Computed values

With r2SCANh, we obtain for MgCdS2 (R3m) a ΔEf of -1.3 eV atom⁻¹.

Calculations on MoTa (Imma) with r2SCAN yield a magnetic moment of 0.0 μB per atom.

With r2SCAN, we obtain for AlZn2SbS2 (Cmc21) a magnetic moment of 0.0 μB per atom.

With isotropic Eliashberg theory in r2SCAN, we obtain for InMoN2 (P3m1) (spin-orbit: if heavy) a Tc from the isotropic Eliashberg equations using r2SCAN with any SOC correction applied of 6.9 K.

With r2SCAN+U, we obtain for Mo2WO6 (P42/mnm) a computed lowest direct bandgap of 1.74 eV and a computed band gap with SOC of 1.48 eV.

With r2SCAN, we obtain for ordered In0.25Ga0.75N (P-4m2) (temperature: 300) a lattice thermal conductivity along the most conductive direction at 300 K (BTE, r2SCAN) of 105.78 W/(m K), an average LTC at 300 K excluding isotope scattering, from r2SCAN Boltzmann transport calculations of 105.94 W/(m K), a τ_4ph⁻¹/τ_tot⁻¹ for heat-carrying modes (r2SCAN-BTE, T = 300 K) of 5.0 %, a Λ50 at 300 K (phonon BTE, r2SCAN) of 161.4 nm, a r2SCAN phonon thermal conductivity in the a direction at 300 K from Boltzmann transport theory of 105.78 W/(m K) and a lattice thermal conductivity along the b axis at 300 K (BTE, r2SCAN) of 105.78 W/(m K). In the lab, In0.25Ga0.75N (alloy, P63mc) shows a thermal conductivity of 2.8 W/(m K) (film, 608 nm, 295 K, time-domain thermoreflectance).

Calculations on K2LiSi4As5Te2 (Cmc21) with LDA yield a crystal density of 3.84 g/cc.

Calculations on Re4Ru2Rb2Te11 (C2/c) with r2SCAN yield a computed VBM–CBM gap of 0.3 eV.

With r2SCAN, we obtain for Ga6ON5 (P3m1) a computed VBM–CBM gap of 0.0 eV.

Calculations on the (10-10) facet of TaAl3Ga2PbO11 (P63mc) with r2SCAN yield a surface formation energy of 1.5 J m-2.

With r2SCAN, we obtain for VTi2ScN2 (Amm2) a ΔEf of -1.3 eV atom⁻¹.

With r2SCANh, we obtain for Cu6SrO4 (Pban) a magnetic moment of 0.0 μB per atom.

Calculations on AlCu2Ca (Pna21) with PBEsol yield a ΔEf of -0.2 eV atom⁻¹.

With a learned potential, on a structure that the potential relaxed and DFT didn't, we obtain for Mo6VN4 (C2/m) a MLIP-relaxed volume (no DFT relaxation) of 11.28 A^3/atom, an energy of formation ΔEf from a machine-learned interatomic potential at the geometry optimized with that potential rather than DFT of -0.407 eV atom⁻¹ and a MLIP energy above competing phases (MLIP-relaxed structure, no DFT relaxation) of 61 meV/atom.

With r2SCAN, we obtain for the (1 0 0) facet of tetragonal Nb4N3 a vacuum work function of 3.1 eV.

Calculations on Al3Co4Fe (P4/mmm) with r2SCAN, with independent particles yield an imaginary part of the film's refractive index at 365 nm of 2.40 and a film n at 365 nm of 2.09.